First-principles data

Formula, Symmetry, Case, Functional, Remark, V/N [Å3/atom], expt.
NaCl-type SnTe, -, -, r2SCAN, -, 32, volume = 31.55 Å³/atom (diffraction)
LiLu2NbO6, P21/c, -, HSE06, -, 12, -
monoclinic W₄TiTa, #12, -1.6% [010] uniaxial strain, r2SCAN, -, 16, -
TaCo5, C2/m, -, HSE06, doubtful, 13, -
triclinic ordered GaSe₀.₂₅S₀.₇₅, #1, -, r2SCAN+D3(BJ), -, 22, -
hexagonal HfSb, #194, -, PBEsol, -, 24, -
rhombohedral ordered Mg₀.₂₅Cd₀.₅Zn₀.₂₅Te, #160, -2.25% (0001) biaxial strain, PBEsol, -, 32, -
monoclinic ordered AuInS₁.₅Te₀.₅, #5, -, HSE06, -, 27, -
orthorhombic GaRuMg, #38, -, HISS, -, 15, -
orthorhombic Zn₂NiIr₂Zr₃Mg, #38, -, SevenNet-0 (machine-learned potential), doubtful: it relaxed to a cell whose proportions differ from the given one's by over 8%, 17, -
NaAu3ZrTe4, Imm2, -, vdW-DF3-opt2, -, 30, -
rhombohedral WO₂, #160, -, r2SCAN+D3(BJ), -, 11, WO2 (P21/c): volume = 11.09 Å³/atom (diffraction)
tetragonal RhTa₄, #87, -, BEEF-vdW, -, 17, -
orthorhombic ordered Ba₀.₅Ca₀.₅RuO₃, #31, -, r2SCAN, -, 12, -
tetragonal VLaS₄, #88, -, PET-OMAD-S (machine-learned potential), -, 23, -
ilmenite SnCdO₃, #148, "R3̄ ordering, 25% unlike pairs", SevenNet-l3i5 (machine-learned potential), -, 14, -